Task: estimate the LDA result for GaSe (Fm-3m).
Answer: bulk modulus 74 GPa
Experimentally, GaSe (P-6m2) has a bulk modulus of 35.5 GPa (synchrotron X-ray diffraction in a diamond anvil cell).